C4H5NO4S in #2, biaxially strained by +2% in the (100) plane by r2SCAN+D3(BJ) -> a 6.071 Å, b lattice parameter 7.537 Å, length of lattice vector c 7.772 Å, ρ_calc 1.807 g/cc, average nearest-neighbor distance 1.205 Å, shortest bond length from H to its first coordination sphere 1.050 Å [observed: C4H5NO4S (P-1): a = 6.331, b = 7.472, c = 7.715 Å (150 K, X-ray diffraction, on the paper's own axes)]
HfSn2Se6 in #148, biaxially strained by +2% in the (0001) plane by HSE06+D3 -> a 6.717 Å, length of lattice vector c 18.96 Å, ρ_calc 5.981 g/cc, average nearest-neighbor distance 2.709 Å, shortest bond length from Sn to its first coordination sphere 2.713 Å, distance from Sn to its farthest first-shell neighbor 2.715 Å
Ti7Sn4 in #166 by GGA-PBEsol -> a 5.634 Å, length of lattice vector c 22.10 Å, ρ_calc 6.642 g/cc, average nearest-neighbor distance 2.755 Å
Mn4Pt2CuAg in #21, biaxially strained by +2% in the (001) plane by GGA-PBEsol -> a 5.408 Å, b lattice parameter 7.897 Å, length of lattice vector c 5.259 Å, ρ_calc 11.55 g/cc, average nearest-neighbor distance 2.600 Å, shortest bond length from Ag to its first coordination sphere 2.629 Å
BaMgAsH in P4/nmm by HSE06 -> a 4.403 Å, length of lattice vector c 9.511 Å, ρ_calc 4.280 g/cc, average nearest-neighbor distance 2.672 Å
TiP-type HfAs by r²SCAN -> a 3.787 Å, length of lattice vector c 12.67 Å, ρ_calc 10.69 g/cc, average nearest-neighbor distance 2.672 Å, shortest bond length from As to its first coordination sphere 2.642 Å, distance from As to its farthest first-shell neighbor 2.760 Å [observed: a = 3.765, c = 12.672 Å (powder X-ray diffraction)]
beta-tellurium dioxide in #61 by HSE06+D3 -> a 5.458 Å, b lattice parameter 5.593 Å, length of lattice vector c 12.34 Å, ρ_calc 5.629 g/cc, average nearest-neighbor distance 1.893 Å, shortest bond length from O to its first coordination sphere 1.889 Å [observed: a = 5.464, b = 5.607, c = 12.035 Å (diffraction, on the paper's own axes), density 5.9 g/cm³ (tellurite)]
Ba2Sr2Sb2O in #139 by r²SCAN -> a 5.089 Å, length of lattice vector c 18.01 Å, ρ_calc 5.053 g/cc, average nearest-neighbor distance 2.947 Å
In6GaAs6Sb in R3m, +2.4% biaxial strain in the (0001) plane by r²SCAN -> a 4.427 Å, length of lattice vector c 73.35 Å, ρ_calc 5.323 g/cc, average nearest-neighbor distance 2.647 Å, shortest bond length from In to its first coordination sphere 2.636 Å, distance from In to its farthest first-shell neighbor 2.773 Å
K2BaMnV2O8 in #164 by HSE06 -> a 5.727 Å, length of lattice vector c 7.382 Å, ρ_calc 3.962 g/cc, average nearest-neighbor distance 1.939 Å [observed: a = 5.734, c = 7.386 Å (293 K, diffraction)]
In7AlSb8 in Pmm2 by GGA-PBEsol -> a 5.588 Å, b lattice parameter 5.891 Å, length of lattice vector c 12.74 Å, ρ_calc 7.144 g/cc, average nearest-neighbor distance 2.986 Å
Ti3NiS6 in #148, +3% uniaxial strain parallel to [1-100] by r²SCAN -> a 6.007 Å, length of lattice vector c 16.82 Å, ρ_calc 3.808 g/cc, average nearest-neighbor distance 2.388 Å, shortest bond length from Ni to its first coordination sphere 2.346 Å, distance from Ni to its farthest first-shell neighbor 2.410 Å [observed: unstrained Ti3NiS6 (R-3): a = 5.88, c = 16.98 Å (diffraction)]
Nb2MnSe4 in #12, FM state by GGA-PBEsol -> a 13.64 Å, b lattice parameter 3.481 Å, length of lattice vector c 6.279 Å, ρ_calc 6.915 g/cc, average nearest-neighbor distance 2.560 Å, conventional-cell β 116.3 degrees
LiFeI4 in #10, FM state by r2SCAN+rVV10 -> a 7.081 Å, b lattice parameter 4.037 Å, length of lattice vector c 7.096 Å, ρ_calc 4.919 g/cc, average nearest-neighbor distance 2.785 Å, conventional-cell β 108.3 degrees
Pb5Mg2Se2Te5 in #160 by HSE06 -> a 4.405 Å, length of lattice vector c 76.20 Å, ρ_calc 7.315 g/cc, average nearest-neighbor distance 3.071 Å, shortest bond length from Se to its first coordination sphere 2.877 Å, distance from Se to its farthest first-shell neighbor 3.137 Å
Fe6InSb in #123, biaxially strained by +3.6% in the (001) plane by GGA-PBEsol -> a 3.875 Å, length of lattice vector c 7.082 Å, ρ_calc 8.927 g/cc, average nearest-neighbor distance 2.620 Å, shortest bond length from Fe to its first coordination sphere 2.616 Å, distance from Fe to its farthest first-shell neighbor 2.740 Å
Cd2SnGeAs4 in #121 by r²SCAN -> a 5.909 Å, length of lattice vector c 12.30 Å, ρ_calc 5.534 g/cc, average nearest-neighbor distance 2.532 Å, shortest bond length from As to its first coordination sphere 2.468 Å, distance from As to its farthest first-shell neighbor 2.663 Å
Hf2PtS2Se4 in #8, +1% uniaxial strain parallel to [001] by r2SCAN+D3(BJ) -> a 13.76 Å, b lattice parameter 3.677 Å, length of lattice vector c 8.699 Å, ρ_calc 7.381 g/cc, average nearest-neighbor distance 2.513 Å, shortest bond length from Se to its first coordination sphere 2.516 Å
NiNbGe2 in #129, NSP calculation by GGA-PBEsol -> a 3.654 Å, length of lattice vector c 8.725 Å, ρ_calc 8.465 g/cc, average nearest-neighbor distance 2.507 Å
V2CrRuN4 in #156, -3.6% uniaxial strain parallel to [1-100] by r²SCAN -> a 2.688 Å, length of lattice vector c 10.69 Å, ρ_calc 7.552 g/cc, average nearest-neighbor distance 2.013 Å, shortest bond length from N to its first coordination sphere 1.975 Å, distance from N to its farthest first-shell neighbor 2.175 Å
HfTi7O16 in P1 by r²SCAN -> a 5.192 Å, b lattice parameter 5.494 Å, length of lattice vector c 9.280 Å, ρ_calc 4.828 g/cc, average nearest-neighbor distance 1.898 Å, shortest bond length from Ti to its first coordination sphere 1.853 Å
cubic tungsten(VI) oxide, at 20 GPa by HSE06 -> a 3.709 Å, ρ_calc 7.546 g/cc, average nearest-neighbor distance 1.854 Å, shortest bond length from W to its first coordination sphere 1.854 Å, distance from W to its farthest first-shell neighbor 1.854 Å, relative volume change -6.275 % [observed: WO3 (P21/c) at ambient pressure: density 7.16 g/cm³; WO3 (Pm-3m) at ambient pressure: a = 3.772 Å (powder)]
Rh4CuAl3 in #47, at 3 GPa by r²SCAN -> a 2.957 Å, b lattice parameter 4.175 Å, length of lattice vector c 8.351 Å, ρ_calc 8.955 g/cc, average nearest-neighbor distance 2.532 Å, shortest bond length from Rh to its first coordination sphere 2.520 Å
TiAlMo5 in Fmm2 by r²SCAN (remark: doubtful: the k-mesh, or the interpolation on it, may be too coarse) -> a 3.178 Å, b lattice parameter 4.467 Å